DFT results

| Crystal | Symmetry | System | Theory | Remark | Result | experimental value |
|---|---|---|---|---|---|---|
| trigonal InBiSe | P3m1 | - | revPBE | - | electronic DOS in a window of about ±0.4 eV centered on the Fermi energy 0.540 states/eV per atom | - |
| zinc-blende ZnSe | F-43m | -1.5% biaxial strain in the (001) plane | LDA | - | energy relative to the unstrained structure 2.698 meV/atom; avg. in-plane stress (+ = tension) -1.352 GPa | - |
| 6H-zinc sulphide | - | -1.5% biaxial strain in the (0001) plane | Stillinger-Weber (force field) | - | atomic volume 20 Å3/atom | unstrained ZnS (8-layer polytype, P63mc): volume 19.71 Å³/atom (diffraction) |
| KCu2NbSe4 | Ama2 | -1.6% biaxial strain in the (001) plane | MACE-MPA-0 (machine-learned potential) | - | energy relative to the unstrained structure 1.365 meV/atom; avg. in-plane stress (+ = tension) -0.524 GPa | - |
| 3C-SiC | F-43m | - | GFN1-xTB (tight binding) | - | Vickers hardness predicted by an empirical model 20.74 GPa; polycrystalline longitudinal sound velocity 11.46 km s⁻¹; transverse sound velocity vt of the polycrystalline aggregate 6.819 km s⁻¹; Debye temperature ΘD from the average sound velocity 1002 K | Vickers hardness 2500 kgf/mm² (β, pressureless-sintered dense commercial ceramic), longitudinal speed of sound 11.2 km/s (cubic), Debye temperature 1200 K (3C, 300 K); SiC (phase not stated): transverse speed of sound 7.27 km/s (approximate) |
| rhombohedral Hf3Si3N8 | R-3m | - | PBEsol | - | electron effective mass m* 0.48 m_0 | - |
| tetragonal Al2PAs | P-4m2 | +1.2% biaxial strain in the (001) plane | optB86b-vdW | - | calculated VBM–CBM gap 1.3 eV | - |
| monoclinic InGaAl4N6 | Cm | -2.25% uniaxial strain along [100] | PET-MAD-S 1.6 (machine-learned potential) | - | energy relative to the unstrained structure 5.153 meV/atom; σ (uniaxial, tension positive) -6.406 GPa | - |
| rock-salt germanium telluride | - | - | SCAN | - | arithmetic mean of the Voigt and Reuss shear moduli 45.42 GPa; Young's modulus E in the Hill approximation 105.9 GPa; C11 166.1 GPa; C12 -4.03 GPa; C44 29.02 GPa | GeTe (R3m): shear modulus 23.4 GPa (ultrasonic pulse-echo time of flight); GeTe (rhombohedral, R3m): Young's modulus 58.5 GPa (ceramic, 300 K, derived from ultrasonic sound velocities) |
| tetragonal HfTiN2 | P4/mmm | +1.6% uniaxial strain along [110] | r²SCAN | - | calculated VBM–CBM gap 0.0 eV | - |
| tetragonal Cu2HgO4 | I4_1/amd | - | LDA | doubtful | E_f -0.7 eV/atom | - |
| rhombohedral K4LiF5 | R-3m | - | WC | - | electron effective mass m* 0.56 m_0 | - |